orthorhombic strontium zincate (SrZnO₂) (Pnma, no. 62) by r2SCAN -> mean atomic volume 14 Å3/atom [experimental value: volume 13.90 Å³/atom (diffraction)]
orthorhombic Bi2 O5 Sn1 (Cmc2₁, no. 36) by PBEsol -> mean atomic volume 16 Å3/atom
orthorhombic Ge1 Pd1 Y2 (Amm2, no. 38) by MACE-MPA-0 (machine-learned potential) -> mean atomic volume 23 Å3/atom
rhombohedral rubidium hexachlorohafnate (Rb₂HfCl₆) (R-3, no. 148) by PBEsol -> mean atomic volume 29 Å3/atom
orthorhombic Cd3 Se4 Zn1 (Amm2, no. 38) by Stillinger-Weber (force field) -> mean atomic volume 29 Å3/atom
monoclinic Mo2 Re2 S5 Te3 (Pm, no. 6) by rVV10 -> mean atomic volume 21 Å3/atom
tetragonal Al2 B1 Ga1 N4 (I-4, no. 82) by r2SCAN+D3(BJ)-ATM -> mean atomic volume 9 Å3/atom
trigonal O8 Re2 V1 (P-3m1, no. 164) by r2SCAN+rVV10 -> mean atomic volume 15 Å3/atom